Sr2NH (R-3m) | PBEsol | volume 19.2 A^3/atom
LiNi2Sn (Fm-3m) | vdW-DF-cx | volume 13.4 A^3/atom; vs measured: volume = 13.25 Å³/atom (diffraction)
WSi (Pm-3m) | PBE | volume 14.2 A^3/atom
tetragonal LaC2 | SevenNet-0 (machine-learned potential) | volume 17.1 A^3/atom; vs measured: volume = 16.95 Å³/atom (diffraction)
SnSi7 (R3m) | PBEsol | volume 21.6 A^3/atom
B2 MgLa, uniaxial strain ε = -2% along [001] | PET-OMat-S (machine-learned potential) | volume 31.2 A^3/atom; vs measured: unstrained MgLa (Pm-3m): volume = 31.05 Å³/atom (diffraction)
TiWAlC (P63mc) | MACE-MPA-0 (machine-learned potential) | volume 13.4 A^3/atom
NaCl-type InTe | r2SCAN | volume 30.2 A^3/atom; vs measured: volume = 29.22 Å³/atom (diffraction)
gray tin (Sn), +1.2% equibiaxial strain in (111) | PBEsol | volume 35.5 A^3/atom; vs measured: unstrained Sn (Fd-3m): volume = 34.19 Å³/atom (diffraction)
Nb2CAs MAX phase (P63/mmc) | MACE-MPA-0 (machine-learned potential) | volume 14.6 A^3/atom
1T-SnS2, +0.5% equibiaxial strain in (0001) | PET-MAD-S 1.6+D3(BJ) (machine-learned potential) | volume 23.0 A^3/atom
BNO4 (I-4) | PBEsol | volume 8.1 A^3/atom
zinc-blende HgTe | PBE | volume 36.7 A^3/atom; vs measured: volume = 33.70 Å³/atom (diffraction)
CaBe2P2 (P-3m1) | PBEsol | volume 15.6 A^3/atom
BN (F-43m), uniaxial strain ε = +1.5% along [110] | PBEsol | volume 5.9 A^3/atom; vs measured: unstrained BN (F-43m): volume = 5.91 Å³/atom (diffraction)
NaNCO (R3m) | r2SCAN | volume 13.8 A^3/atom; vs measured: volume = 13.93 Å³/atom (diffraction)
CdSe (P63/mmc) | r2SCAN | volume 23.3 A^3/atom; vs measured: CdSe (P63mc): volume = 28.05 Å³/atom (diffraction)
CuRh (P4/mmm) | PBE | volume 13.3 A^3/atom
AlB2-type VB2 (P6/mmm) | r2SCAN | volume 7.8 A^3/atom; vs measured: volume = 7.82 Å³/atom (diffraction)
SiS2 (P3221) | PBEsol | volume 21.0 A^3/atom; vs measured: SiS2 (I-42d): volume = 21.34 Å³/atom (diffraction)
L12 Ni3Sn (Pm-3m) | LDA | volume 12.0 A^3/atom; vs measured: volume = 13.03 Å³/atom (diffraction)
B2 CoAl (Pm-3m) | PBE | volume 11.6 A^3/atom
ScInAlN3 (P3m1), uniaxial strain ε = +2% along [0001] | PET-OMat-S (machine-learned potential) | volume 11.1 A^3/atom
B2 ZnCu | PBE | volume 13.1 A^3/atom; vs measured: volume = 12.77 Å³/atom (diffraction)